Computed values

Q: What does PET-OMAD-S (machine-learned potential) give for MgLuNO (space group P4/mmm)?
A: The modulus of rigidity (Hill average) is 148.2 GPa, the E_Hill is 352.0 GPa, the C11 is 407.3 GPa, the C12 is 59.49 GPa, the C13 is 105.8 GPa and the C33 is 333.1 GPa.

Q: What does PBEsol+DMFT give for CrCo₂Al (space group Fm3̄m) (under biaxial strain of +2% in the (001) plane)?
A: The max. long-lived d moment (PM state) is 2.321 μB and the largest instantaneous d-electron local moment is 2.897 μB.

Q: What does r2SCAN+rVV10 give for FrMnCl₃ (space group P6₃/mmc) (remark: not the ground state)?
A: The largest on-site spin moment is 4.547 μB.

Q: What does HSE06+D3(BJ) give for InTe (space group R3̄m) (under biaxial strain of -1.6% in the (0001) plane)?
A: The calculated bandgap is 1.1 eV.
In experiments on unstrained InTe (tetragonal TlSe-type, I4/mcm), the band gap is 0.4 eV (77 K, scanning tunnelling spectroscopy).

Task: estimate the r2SCAN+D3(BJ) result for K2CaGeO4 (space group I-4) (remark: doubtful).
Answer: harmonic average of the effective mass of holes over crystal directions 6.717 m_e

Task: estimate the MACE-MPA-0 (machine-learned potential) result for LiIrBiAsO6 (space group R3) (remark: doubtful: the cell and its end members may not have kept one structure).
Answer: energy of mixing ΔE_mix (reference states: LiIrBi₂O₆ and LiIrAs₂O₆, both in space group R3) -11.97 meV atom⁻¹

Task: estimate the r2SCAN+SOC result for Mo₂N (space group R3̄m) (P = 8 GPa).
Answer: atomic volume 12 Å^3/atom
Measurements on Mo2N (I41/amd) at ambient pressure find a volume of 11.76 Å³/atom (diffraction).

Task: estimate the DD-r2SCANH result for Sr₄SbBiO (space group I4mm).
Answer: calculated lowest direct band-gap energy E_dir 2.068 eV

Q: What does PET-OMat-S (machine-learned potential) give for W2RuPt3Ni2 (space group Fmmm)?
A: The Debye characteristic temperature from elastic data is 334.4 K.

Task: estimate the HSE06 result for Cs₂ZrF₆ (space group P3̄m1).
Answer: calculated lowest direct band-gap energy E_dir 9.283 eV

Task: estimate the PET-OMat-S+D3(BJ) (machine-learned potential) result for RhInBr₆ (space group C2).
Answer: bulk modulus K 16 GPa

Task: estimate the SevenNet-l3i5 (machine-learned potential) result for Cd₂PtAg (space group P4/mmm) (remark: without LO-TO splitting).
Answer: ω_max(Γ) 164 cm-1

Q: What does PBEsol give for Hf₄InGeN₂ (space group P6̄m2) (remark: without LO-TO splitting)?
A: The ω_max(Γ) is 545 cm-1.

Task: estimate the PET-OMAD-S (machine-learned potential) result for Mo₃IrRuAl₃ (space group P3m1).
Answer: atomic volume 15 Å^3/atom

Q: What does r2SCAN give for B4NAs3 (space group Pmm2)?
A: The lowest q = 0 optical phonon frequency ν_opt (minus sign if imaginary) is -276.9 cm-1.

Task: estimate the GLLB-SC result for ordered MgSe₀.₅Te₀.₅ (space group I4̄2d) (+2.4% (001) biaxial strain, out-of-plane dimension fixed).
Answer: calculated lowest direct band-gap energy E_dir 4.200 eV

Task: estimate the PBEsol result for CsLiSe (space group P42/mmc).
Answer: lowest q = 0 optical phonon frequency ν_opt (minus sign if imaginary) -146.8 cm-1, ε_∞ (isotropic average) 4.242 and orientationally averaged refractive index in the long-wavelength limit 2.060

Task: estimate the r2SCAN+D3(BJ) result for Ga₃Al₃P₂As₄ (space group P3m1) (remark: doubtful: it includes the strain energy of another functional's geometry).
Answer: E_form -0.5 eV/atom

Task: estimate the r2SCAN result for Lu₂YAlO₆ (space group R3̄).
Answer: lowest q = 0 optical phonon frequency ν_opt (minus sign if imaginary) 115.8 cm-1

Q: What does WC give for Na₃PoF (space group Pm3̄m)?
A: The calculated bandgap is 1.4 eV.

Q: What does PBEsol give for In₅B₂Sb₃As₄ (space group R3m)?
A: The E_form is 0.2 eV/atom.

Q: What does PBEsol give for ordered In₀.₂Al₀.₈P₀.₆As₀.₄ (space group Imm2) (under biaxial strain of -3.6% in the (001) plane) (remark: without LO-TO splitting)?
A: The ω_max(Γ) is 462 cm-1.

Task: estimate the PBEsol result for K₂Na₂ZrSe₄ (space group C2/m).
Answer: E_form -1.1 eV/atom

Task: estimate the PBEsol result for BaNiZnAs₂ (space group I4̄m2).
Answer: bulk resistivity at room temperature 58 uOhm cm

Task: estimate the PET-MAD-S 1.6 (machine-learned potential) result for LaAuGa₂ (space group R3̄m) (under biaxial strain of -1.5% in the (0001) plane).
Answer: lowest q = 0 optical phonon frequency ν_opt (minus sign if imaginary) 77.59 cm-1

Task: estimate the PBEsol result for La3Zn2Ga (space group P4/mmm).
Answer: lowest q = 0 optical phonon frequency ν_opt (minus sign if imaginary) 62.80 cm-1

Q: What does PBEsol give for Zr3Pt4As4 (space group I-42m)?
A: The atomic volume is 20 Å^3/atom.

Task: estimate the MACE-MPA-0 (machine-learned potential) result for PtCd₂In (space group P4/mmm).
Answer: atomic volume 20 Å^3/atom

Q: What does HISS give for Sr₃MgAg₂ (space group P4/mmm)?
A: The atomic volume is 33 Å^3/atom.

Q: What does HISS give for LiCaYF6 (space group P3)?
A: The average electron effective mass is 0.69 m_e.

Task: estimate the PBEsol result for RhAg₅ (space group P4/mmm) (remark: without LO-TO splitting).
Answer: ω_max(Γ) 201 cm-1

Q: What does PBEsol give for Cd4HgS3Se2 (space group Imm2)?
A: The atomic volume is 26 Å^3/atom.